Calculated properties

SnSTe in P63mc (uniaxial [1-100] strain of -1%) was studied in HSE06+D3(BJ), where its lowest Γ-point phonon frequency excluding acoustic modes (imaginary reported as negative) equals 30.87 1/cm. TaV3Pt4Al4 in P-43m was studied in PET-OMat-S (machine-learned potential), where its bulk modulus K equals 147 GPa. Ba2NiN2 in Fmmm was studied in PBEsol (remark: doubtful: it relaxed to a cell whose proportions differ from the given one's by over 8%), where its highest zone-center phonon frequency of the computed cell equals 722.1 1/cm and its maximum spin magnetic moment on a single atom equals 0.932 Bohr magnetons. MnAgZnIn in P4mm was studied in r2SCAN, where its lowest Γ-point phonon frequency excluding acoustic modes (imaginary reported as negative) equals 75.94 1/cm. Within PBEsol, Zn6Se2TeS3 in P1 is found to have a crystallographic density Dx of 4.970 g/cm³, a nearest-neighbor distance averaged over all atoms of 2.364 Å, a lattice parameter a of 6.810 Å, a cell parameter along the b axis of 6.816 Å, a c lattice constant of 6.819 Å and a Te–neighbour distance averaged over the 4 closest atoms of 2.575 Å. Nb2TiSnS8 in P-1 was studied in HISS (remark: doubtful: it includes the strain energy of another functional's geometry), where its NbSnS4–NbTiS4 mixing energy (C2/m endmembers as reference) equals 31.19 meV atom⁻¹. Within r2SCAN, AlBNP in Pmc21 is found to have a formation energy from the elements of -0.68 eV per atom. bcc vanadium (uniaxial [111] strain of +1.5%) was studied in AM05, where its avg. Fermi velocity vF equals 4.030 10⁵ m/s, its ħω_p (directional average) equals 8.395 eV, its intraband plasma energy for polarisation parallel to the basal plane equals 8.361 eV, its Drude plasma frequency for light polarized along c equals 8.460 eV, its orientation-averaged ρλ product equals 3.363 10⁻¹⁶ Ω m² and its basal-plane resistivity scaling figure of merit (ρ0λ) equals 3.408 10⁻¹⁶ Ω m². When unstrained V (Im-3m) is measured, the plasma energy is 4.92 eV (from infrared Drude fit, optical), the plasma energy is 5.16 eV (Drude fit by eye to infrared optical constants) and the plasma energy is 5.2 eV. Within PBEsol, ordered Hg0.25Zn0.75Se0.75Te0.25 in P3m1 is found to have a C44 of 17.01 GPa, a Voigt-Reuss-Hill Poisson ratio ν_VRH of 0.334, a longitudinal sound velocity vl (polycrystalline) of 3.624 km/s, a S-wave velocity of the polycrystalline material of 1.809 km/s and a Debye characteristic temperature from elastic data of 206.2 K. Within HSE06, Cu2ZnY2Se5 in Cm is found to have a calculated smallest direct gap of 2.092 eV. Within r²SCAN+SOC, AgIn2GaF6 in P-3m1 is found to have an effective mass of electrons of 0.59 m_e. VPtGe in P21/m (+4.5% biaxial strain in the (100) plane, other dimensions held) was studied in r2SCAN (remark: doubtful: two programs disagree under PBEsol), where its strain energy equals 70.81 meV atom⁻¹. Within B3PW91, manganese monoxide in Cmc21 is found to have a net spin moment of 0.00 μB per atom. Within PBEsol, ScNi2Al in P4/mmm is found to have a bulk modulus K of 139 GPa. Within PBEsol+D4, MgSe in P42/mnm (+0.8% biaxial strain in the (100) plane) is found to have a lowest Γ-point phonon frequency excluding acoustic modes (imaginary reported as negative) of 33.68 1/cm, an ε∞ (isotropic average) of 4.729 and an orientationally averaged refractive index in the long-wavelength limit of 2.175. In the lab, unstrained MgSe (phase not stated) shows a refractive index of 2.42 (at 589 nm). In the lab, unstrained MgSe (rock-salt, Fm-3m) shows an electronic permittivity of 5.95. K2MgSnTe4 in I-42m was studied in PBEsol, where its average volume per atom equals 33.0 Å³ per atom. GaAl2N3 in Cmc21 (in the InAl2N3 lattice) was studied in evGW0@r²SCAN, where its calculated smallest direct gap equals 4.408 eV. Measurements on GaAl2N3 (alloy, P63mc) find a band gap of 4.87 eV (film, optical transmittance and reflectance). Y2Ni2Te in P-6m2 (-1% biaxial strain in the (0001) plane) was studied in SevenNet-0 (machine-learned potential), where its average volume per atom equals 22.2 Å³ per atom. La2GaFeO6 in R-3 was studied in r2SCAN (remark: not the ground state), where its calculated electronic band gap equals 1.41 eV. CaOs2Al3 in P4/mmm was studied in PBEsol, where its C33 equals 149.5 GPa, its C44 equals 83.79 GPa, its Voigt-Reuss-Hill Poisson ratio ν_VRH equals 0.253, its longitudinal sound velocity vl (polycrystalline) equals 5.013 km/s, its S-wave velocity of the polycrystalline material equals 2.881 km/s and its Debye characteristic temperature from elastic data equals 375.5 K. Within PBE0, Fr2PIBr4 in I4mm is found to have an average volume per atom of 43.7 Å³ per atom. CaInAlCl5F in P1 was studied in HSE06, where its calculated electronic band gap equals 4.95 eV. Within Stillinger-Weber (force field), ordered Cd0.25Hg0.5Zn0.25Te in P-4m2 ((110) plane strained biaxially by +2%) is found to have a strain energy of 4.345 meV atom⁻¹ and an average of the two in-plane principal stresses (tension taken as positive) of 1.071 GPa. Within r2SCAN, Rb2YScSe4 in P2/m (uniaxial [001] strain of -1.2%) is found to have a strain energy of 0.864 meV atom⁻¹ and a uniaxial stress (tension positive) of -0.794 GPa. BSi2P in I-42d (at 8 GPa) was studied in r2SCAN, where its calculated electronic band gap equals 0.45 eV. Nd3SiN in Pm-3m was studied in PBEsol+U+SOC, where its net spin moment equals 1.88 μB per atom. Within PET-OMat-S (machine-learned potential), YLi4Ag in F-43m is found to have a lowest Γ-point phonon frequency excluding acoustic modes (imaginary reported as negative) of 77.89 1/cm. Within LDA, Na3VH6 in R-3 (in the Na3CrH6 lattice) is found to have a net spin moment of 0.20 μB per atom. Within PBEsol, ordered Ge0.4Si0.6 in P63/mmc is found to have an average volume per atom of 17.8 Å³ per atom. Within r2SCAN, PdF4 in Fdd2 (+0.8% biaxial strain in the (001) plane) is found to have a lattice parameter a of 9.233 Å, a cell parameter along the b axis of 9.501 Å, a c lattice constant of 5.728 Å, a crystallographic density Dx of 4.823 g/cm³, a nearest-neighbor distance averaged over all atoms of 1.885 Å and a shortest Pd nearest-neighbour distance of 1.844 Å. Experiment gives PdF4 (Fdd2) a = 9.24 Å (296 K, X-ray powder diffraction, on the paper's own axes). BaLa in P-6m2 was studied in HSE06, where its C33 equals 32.71 GPa, its C44 equals 6.07 GPa, its Voigt-Reuss-Hill Poisson ratio ν_VRH equals 0.338, its longitudinal sound velocity vl (polycrystalline) equals 2.193 km/s, its S-wave velocity of the polycrystalline material equals 1.085 km/s and its Debye characteristic temperature from elastic data equals 99.18 K. Within PBEsol, MgAl2B6 in P6/mmm is found to have a bulk modulus K of 182 GPa.